GGA-PBEsol predicts that rocksalt GaN [Fm-3m] (+4.5% biaxial strain in the (110) plane) has a volume per atom of 10.1 Å³ per atom. When unstrained GaN (P63mc) is measured, the volume is 11.52 Å³/atom (diffraction).
r2SCAN meta-GGA gives MgZn3Se4 [P-43m] a me* of 0.15 m_e.
TM gives In2GaAs2Sb [P3m1] a mean density of states in a window of roughly ±0.2 eV centred on EF of 0.054 states/eV per atom.
GGA-PBEsol predicts that ordered Mg0.75Zn0.25O [Pmmm] (at 16 GPa) (remark: without LO-TO splitting) has a highest-frequency Γ mode without LO–TO splitting of 616 cm-1.
DFT-LDA predicts that w-BN [P63mc] (+2.4% uniaxial strain along [1-100], other dimensions held) has a calculated minimum direct energy gap of 7.703 eV. Experiment gives BN (hexagonal (layered), P63/mmc) a smallest direct gap of 6.42 eV (film, 300 K, photocurrent excitation spectroscopy).
PBEsol+D4+SOC predicts that Al4PAsSb2 [Pmm2] has a lowest zone-centre optic mode frequency (negative when imaginary) of 52.08 cm-1.
r2SCAN meta-GGA predicts that Eu2Ag2Al [Immm] (remark: without LO-TO splitting) has a highest-frequency Γ mode without LO–TO splitting of 244 cm-1.
r2SCAN meta-GGA predicts that TaWMo2As4 [Amm2] (on the lattice of TaWMo2P4) has a bulk resistivity at room temperature of 18.7 micro-ohm cm.
rVV10 gives BiSe2S3F [P1] (remark: without LO-TO splitting) a highest-frequency Γ mode without LO–TO splitting of 420 cm-1.
r2SCAN meta-GGA predicts that WRh2 [Immm] has a volume per atom of 14.3 Å³ per atom.
PET-MAD-S 1.6 (machine-learned potential) predicts that Ga4N3P [P3m1] has a lowest zone-centre optic mode frequency (negative when imaginary) of 79.57 cm-1.
vdW-DF2 predicts that L10 NiFe [P4/mmm] (+1.5% biaxial strain in the (110) plane) has a volume per atom of 12.2 Å³ per atom. When unstrained NiFe (P4/mmm) is measured, the volume is 11.49 Å³/atom (diffraction).